Task: estimate the LDA result for Co2 Ga2 Ir1 [P2/m, #10] (remark: the magnetic order is undecided).
Answer: net magnetization 0.00 μB/atom

Q: What does r2SCAN give for As1 Co6 Mn3 Sn2 [P-3m1, #164]?
A: The E_form is -0.15 eV atom⁻¹.

Q: What does r²SCAN+rVV10 give for F2 Tl1 [P2₁/c, #14]?
A: The computed smallest direct gap is 2.30 eV.

Task: estimate the r²SCANh result for Cs1 Lu1 O2 [P6₃/mmc, #194].
Answer: E_form -2.87 eV atom⁻¹

Task: estimate the PBEsol result for Al1 Pt1 Sc1 [Pnma, #62].
Answer: E_form -1.14 eV atom⁻¹

Q: What does r2SCAN give for KCoMn2O6 [P63/mcm]?
A: The highest magnetic moment on any atom is 2.52 Bohr magnetons, the magnetic polarization J is 0.00 T and the energy advantage of parallel spin alignment over the best alternative arrangement is -14 meV per magnetic atom.

Q: What does r2SCAN give for ThMn2CuGe [I4mm]?
A: The mean atomic volume is 18.6 Å³/atom.

Task: estimate the PBE result for Nb2Ni3Si [P63/mmc].
Answer: E_form -0.47 eV atom⁻¹

Q: What does r2SCAN give for Fe6InGaH2 [Fm-3m]?
A: The crystal density is 8.01 g cm⁻³, the E_hull (compound itself excluded from the hull) is 65 meV atom⁻¹, the crystal binding energy relative to isolated atoms is 3.78 eV atom⁻¹ and the electronic density of states at the Fermi level N(E_F) is 0.31 per eV per atom.

Task: estimate the r2SCAN result for Os6 Re1 [P6₃/m, #176].
Answer: mean atomic volume 14.1 Å³/atom

Q: What does r²SCAN+U+V give for Mn2CrI6 [Pnnm] (element: Cr)?
A: The mean r2SCAN linear-response U is 5.17 eV and the average metal–ligand intersite Hubbard V from linear response (r2SCAN) is 0.07 eV.

Task: estimate the r²SCAN+U result for Cl6 Cu4 Se1 V1 [F-43m, #216].
Answer: net magnetization 0.08 μB/atom

Task: estimate the r²SCAN+rVV10 result for Ge1 K2 Sc2 Se5 [R3m, #160].
Answer: ε(0) 18.0

Q: What does r2SCAN give for F1 N1 Ta1 [C2, #5]?
A: The crystal density is 8.81 g cm⁻³, the E_hull (compound itself excluded from the hull) is 115 meV atom⁻¹, the crystal binding energy relative to isolated atoms is 6.61 eV atom⁻¹ and the electronic density of states at the Fermi level N(E_F) is 0.11 per eV per atom.

Measurements on Ba2ScSbO6 (Fm-3m) find a band gap of 4.2 eV (powder, diffuse reflectance).
Task: estimate the HSE06 result for double perovskite Ba₂ScSbO₆.
Answer: computed band-gap energy 5.35 eV

Q: What does HSE06 give for SrMgSi [Pnma]?
A: The computed smallest direct gap is 0.40 eV.